- CuHg2GaTe4 in I-4: DFT-HSE06 calculated band gap Eg 0.54 eV
- orthorhombic InIr2Y2 in Immm, (100) in-plane biaxial strain of -1.5%: SCAN calculated band gap Eg 0.00 eV
- tetragonal Al2TiHf in P4/mmm, applied [001]–[110] shear of +1.5%: DFT-PBEsol calculated band gap Eg 0.00 eV
- In2Al5Sb4As3 in R3m, at 1 GPa: GW (G₀W₀@PBEsol) calculated band gap Eg 1.14 eV
- trigonal Al5InAs3P3 in P3m1: revM11 calculated band gap Eg 5.59 eV
- hexagonal ScBe5 in P6/mmm: HISS calculated band gap Eg 0.00 eV
- delafossite CuAlO2 in R-3m, -1% biaxial strain in the (11-20) plane: DD-RSH-CAM calculated band gap Eg 4.36 eV
- monoclinic AlGa5NP5 in Cm: AM05 calculated band gap Eg 0.00 eV
- tetragonal zirconium disulphide in I4/m: HISS calculated band gap Eg 2.41 eV; vs measured: ZrS2 (P-3m1): band gap = 1.68 eV (n-type)
- cubic Mg4SrRb in F-43m, at the lattice parameters of BaSrMg4: DFT-HSE06 calculated band gap Eg 0.00 eV
- trigonal Cu8Pt3Ni in P-3m1: HSEsol calculated band gap Eg 0.00 eV
- monoclinic Zr3Zn2O8 in C2/m: DFT-PBEsol calculated band gap Eg 3.34 eV
- InS in Pnnm: AM05 (remark: doubtful: the result may owe much to the strain of another method's geometry) calculated band gap Eg 1.41 eV; vs measured: band gap = 2.11 eV (orthorhombic, single crystal, 10 K, optical absorption)
- Ba2GaTaO6 in Fm-3m: DSH calculated band gap Eg 6.40 eV
- trigonal Mo4W3Nb2 in P-3m1, (0001) in-plane biaxial strain of +0.5%: r2SCAN+SOC calculated band gap Eg 0.00 eV
- ZrSi2-type hafnium digermanide, +2% strain along [001], no Poisson relaxation: HSE03+SOC calculated band gap Eg 0.00 eV; vs measured: unstrained HfGe2 (Cmcm): band gap = 0 eV (a metal, no gap)